DFT results

r2SCAN gives triclinic Ga₄In₂As₃NSb₂ (P1) a heat of formation of -0.26 eV/atom.
PBEsol predicts that orthorhombic TiPS (Immm) has a heat of formation of -1.20 eV/atom.
PBEsol predicts that triclinic Sn₄Zn₃MgAs₈ (P1) has a heat of formation of -0.17 eV/atom.
PBEsol predicts that Ruddlesden-Popper Fe₂Sr₃O₆ (remark: not the ground state) has a heat of formation of -2.23 eV/atom. Measurements on Fe2Sr3O6 (I4/mmm) find a formation enthalpy of -684.6 kcal/mol (298 K).
PET-OMat-S (machine-learned potential) predicts that CsKHgTe (F-43m) has a heat of formation of -0.76 eV/atom.
HSE06 gives orthorhombic AlGa₃NAs₃ (Amm2) a heat of formation of -0.26 eV/atom.
LDA gives cubic CsCdCl3 (Pm-3m) a heat of formation of -1.69 eV/atom. In experiments on CsCdCl3 (6-layer polytype, P63/mmc), the formation enthalpy is -873 kJ/mol (powder, 298.1 K, solution calorimetry).
SevenNet-0 (machine-learned potential) predicts that rhombohedral Ir₃CoNb₂ (R-3m) has a heat of formation of -0.36 eV/atom.
PET-OMat-S (machine-learned potential) predicts that InGa3Al4Sb8 (R3m) has a heat of formation of -0.13 eV/atom.
r2SCAN+rVV10 gives tetragonal Hf₂Si₃C₅ (I-4m2) (remark: doubtful: it includes the strain energy of another functional's geometry) a heat of formation of -0.24 eV/atom.
optPBE-vdW predicts that MgCdZnS3 (Imm2) has a heat of formation of -1.09 eV/atom.
HSE06+D3(BJ) predicts that trigonal Al₃Ga₃Te₂SeS₃ (P31m) has a heat of formation of -0.71 eV/atom.